First-principles data

When Na<sub>8</sub>Mn<sub>5</sub>O<sub>10</sub> (No. 8) is calculated with PBE+U, the net magnetic moment μ is 0.7 μB/atom. When B2 RuAl (No. 221) is calculated with PBE, the atomic volume is 14 Å^3/atom. When it is measured, the volume is 13.39 Å³/atom (diffraction). We ran r2SCAN on CsCu3S2 (P-3m1) and found that its formation energy per atom is -0.6 eV atom⁻¹. When WVSn2S8 (C2/m) is calculated with LDA, the density of electronic states g(E) within roughly 0.4 eV on either side of the Fermi level is 0.471 states/eV per atom. We ran PBE on Fe4Al13Si4 (F-43m) and found that its lattice parameter a is 10.75 Å. When HfZr<sub>4</sub>N<sub>5</sub> (No. 166) (+2% biaxial strain parallel to (0001), zero out-of-plane strain) is calculated with PBE, the average nearest-neighbor distance is 2.310 Å, the min. Zr–1NN distance is 2.317 Å and the longest Zr–neighbour distance in the first coordination sphere is 2.362 Å. When face-centered cubic Ni (FM ordering) is calculated with PBEsol, the lattice parameter a is 3.466 Å, the mass per unit volume is 9.361 g/cm^3 and the average nearest-neighbor distance is 2.451 Å. In the lab, Ni (fcc, Fm-3m) shows a = 3.524 Å and a density of 8.9 g/cm³ (298 K). When Cu2SSe (R3m) is calculated with PBEsol, the atomic volume is 18 Å^3/atom. We ran r2SCAN on CdZn9 (Amm2) (at 7.5 GPa) and found that its lattice parameter a is 4.364 Å, its unit-cell edge length b is 2.709 Å, its c-axis length is 23.55 Å, its mass per unit volume is 8.359 g/cm^3, its average nearest-neighbor distance is 2.646 Å and its min. Cd–1NN distance is 2.709 Å. When ScCu<sub>2</sub>InO<sub>4</sub> (No. 12) is calculated with rSCAN, the effective mass of electrons is 0.54 m0. When La<sub>2</sub>RuCuSb<sub>4</sub> (No. 115) (-0.5% equibiaxial strain in (100)) is calculated with MACE-MPA-0 (machine-learned potential), the atomic volume is 25 Å^3/atom. When Cu<sub>2</sub>O (No. 224) (+2.4% biaxial strain parallel to (111), zero out-of-plane strain) is calculated with PBE (remark: without LO-TO splitting), the highest optical phonon frequency at Γ is 562 cm-1. Experimentally, unstrained Cu2O (cuprite, Pn-3m) has a highest zone-centre phonon of 605 cm⁻¹ (single crystal, infrared reflectance with Kramers-Kronig transformation). We ran HSEsol on ZrSSe (P3m1) and found that its calculated VBM–CBM gap is 1.3 eV. When ZrSSe (P-3m1) is measured, the band gap is 1.46 eV (single crystal, n-type, approximate). When zinc-blende AlN is calculated with GW (G0W0@PBE), the calculated lowest direct bandgap is 5.506 eV. When AlN (F-43m) is measured, the smallest direct gap is 5.93 eV (film, spectroscopic ellipsometry). We ran PET-OMat-S (machine-learned potential) on BiCrO<sub>3</sub> (No. 155) ([0001] axis strained by -3%, remaining dimensions unchanged) (remark: without LO-TO splitting) and found that its highest optical phonon frequency at Γ is 608 cm-1. We ran PBE+D3(BJ) on HfPtS4 (P2/m) (+1.5% uniaxial strain along [100]) and found that its directional harmonic mean hole mass ⟨1/m<sub>h</sub>*⟩⁻¹ is 0.601 m0, its E<sub>strained</sub> − E<sub>unstrained</sub> is 0.395 meV atom⁻¹ and its longitudinal stress in uniaxial tension (+) or compression (−) is 0.521 GPa.